DFT results

formula, symmetry, case, observed, functional, remark, result
orthorhombic Ca₂SeSO₆, Pmn2₁, -, -, PET-OMat-S+D3(BJ) (machine-learned potential), -, average volume per atom 14.2 A^3/atom
tetragonal K₂TaNbO₆, P4/mmm, -, -, DFT (PBEsol), without LO-TO splitting, highest phonon wavenumber at q = 0 (without LO–TO splitting) 819 cm⁻¹
tetragonal GeSi₅, I4̄m2, -, -, DFT (PBEsol), -, lowest q = 0 optical phonon frequency ν_opt (minus sign if imaginary) 108.1 cm⁻¹
monoclinic Ni₃Cu₃Sn₂, Pm, +1.5% shear strain between [010] and [001], -, DFT (r2SCAN), -, electronic density of states near the Fermi level (within about 0.2 eV) 0.458 states/eV per atom; strain energy per atom 0.531 meV per atom; τ_shear 0.875 GPa
Na2Be2AsSb, P-6m2, -, -, DFT (LDA), doubtful, c33 50.68 GPa; c44 21.44 GPa; Poisson's ratio (Hill) 0.210; polycrystalline longitudinal sound velocity 5.024 km s⁻¹; transverse acoustic velocity vT in polycrystalline form 3.046 km s⁻¹; Debye temperature derived from elastic moduli 373.2 K
cubic Mg₃ZnTe₄, P4̄3m, -1% biaxial strain in the (111) plane, -, TPSS, doubtful, electron band mass 0.18 m0
PtCuAl, P3m1, on the lattice of CoCuAl, -, LDA (VWN), -, electronic density of states near the Fermi level (within about 0.2 eV) 0.440 states/eV per atom
tetragonal La₂Sb, I4/mmm, "+1.6% biaxial strain in the (001) plane, other dimensions held", -, DFT (PBE), -, "electronic density of states near the Fermi level (within about 0.2 eV) 1.341 states/eV per atom; strain energy per atom 5.935 meV per atom; average in-plane normal stress (+ tensile, − compressive) 1.696 GPa"
Sn2GeSiO8, Cmm2, -, -, DFT (PBEsol), -, average volume per atom 10.3 A^3/atom
monoclinic SnGeSiO₆, P2, -, -, DFT (LDA), -, calculated minimum direct energy gap 2.841 eV
Tl4PbI6, Pbam, -, "optical gap 2.35 eV (at room temperature, from the optical absorption edge, on a crystal)", HSE03, -, calculated VBM–CBM gap 2.60 eV
zinc blende AlSb, -, -, "shear modulus 31.9 GPa, Young's modulus 83 GPa (polycrystal, 298 K), C11 89.39 GPa (sphalerite, 300 K, ultrasonic wave propagation), C12 44.27 GPa (single crystal, 300 K), C44 41.55 GPa (sphalerite, 300 K, ultrasonic wave propagation)", optB88-vdW, -, Hill-averaged shear modulus GH 28.78 GPa; Young's modulus E in the Hill approximation 72.20 GPa; c11 75.27 GPa; c12 35.80 GPa; c44 37.07 GPa
NaTl-type LiAl, -, at 4 GPa, LiAl (Fd-3m) at ambient pressure: melting point 993 K, DFT (r2SCAN), -, electronic density of states near the Fermi level (within about 0.2 eV) 0.120 states/eV per atom; temperature of fusion (T_fus) 1211 K
tetragonal Sr₃HfVO₇, I4mm, -, -, DFT (r2SCAN), -, electronic density of states near the Fermi level (within about 0.4 eV) 0.159 states/eV per atom; spin polarization near EF 99.62 %; highest spin magnetic moment among all atomic sites 0.967 μB
orthorhombic Zr₂MoWSi₈, C222, -, -, MACE-MPA-0 (machine-learned potential), -, bulk modulus K 177 GPa
orthorhombic RuCoIrNiSi₈, Pmm2, -, -, DFT (PBEsol), -, ΔEf -0.49 eV per atom
rhombohedral Ta₃V₈W, R3m, "+2.4% biaxial strain in the (0001) plane, other dimensions held", -, DFT (PBE), -, average nearest-neighbour interatomic distance 2.668 Å; smallest first-neighbour distance of vanadium 2.515 Å; maximum first-shell bond length around vanadium 2.575 Å
CrSSe, -, atomically thin sheet, -, DFT (PBE), -, net magnetic moment μ 0.71 μB per atom
ZrRuN2, P4/mmm, -, -, DFT (PBEsol), -, theoretical density 8.500 g/cc; average nearest-neighbour interatomic distance 2.201 Å; a 3.126 Å; unit-cell parameter c 4.403 Å; average nearest-neighbor distance at the 6-coordinate Ru site 2.208 Å
monoclinic Ge₃TiO₈, P2/m, -, -, hybrid DFT (HSE06), -, calculated VBM–CBM gap 3.10 eV
TaNbC2, P4/mmm, -, -, DFT (PBE), -, theoretical density 10.99 g/cc; average nearest-neighbour interatomic distance 2.234 Å; a 3.173 Å; unit-cell parameter c 4.469 Å; average nearest-neighbor distance at the 6-coordinate C site 2.241 Å
hexagonal TaN, P6₃mc, -, -, r²SCAN+rVV10, -, electronic density of states near the Fermi level (within about 0.2 eV) 0.182 states/eV per atom
monoclinic Cs₂Cu₃VF₁₂, C2/m, -, -, DFT (r2SCAN), -, highest spin magnetic moment among all atomic sites 0.980 μB
tetragonal CsPbBr₂I, P4/mmm, +0.8% biaxial strain in the (100) plane, -, DFT (PBEsol), -, "strain energy per atom 0.818 meV per atom; average in-plane normal stress (+ tensile, − compressive) 0.392 GPa"
rhombohedral Li₇TaO₆, R3, -1% uniaxial strain along [0001], -, DFT (LDA), -, average strain perpendicular to the loading direction 0.306 %
Cd4SnGeSi2N8, P1, on the lattice of Zn4SnGeSi2N8, -, HSE06@PBE, -, calculated VBM–CBM gap 2.99 eV
InGaAl8As10, Cm, +2% biaxial strain in the (100) plane, -, GFN1-xTB (tight binding), -, average volume per atom 22.8 A^3/atom
orthorhombic Li₄Cl₃Br, Cmmm, "-3% uniaxial strain along [100], other dimensions held", -, PET-OMAD-S (machine-learned potential), -, strain energy per atom 3.255 meV per atom; uniaxial stress (tension positive) -2.111 GPa
zinc blende GaAs, F4̄3m, -3% uniaxial strain along [001], unstrained GaAs (F-43m): highest zone-centre phonon 268.2 cm⁻¹ (far-infrared ellipsometry), MACE-MPA-0 (machine-learned potential), without LO-TO splitting, highest phonon wavenumber at q = 0 (without LO–TO splitting) 251 cm⁻¹
hexagonal NbFe₆Ge₆, P6/mmm, -, volume 13.40 Å³/atom (diffraction), DFT (PBE), -, average volume per atom 13.6 A^3/atom
rhombohedral Ta₂Nb₃N₅, R3̄m, -, -, PET-OMAD-S (machine-learned potential), -, average volume per atom 10.5 A^3/atom
tetragonal SrYGaO₄, I4mm, -, -, DFT (PBE), -, a 3.839 Å; unit-cell parameter c 12.26 Å; theoretical density 5.702 g/cc; average nearest-neighbour interatomic distance 2.079 Å; smallest first-neighbour distance of oxygen 1.927 Å; maximum first-shell bond length around oxygen 2.329 Å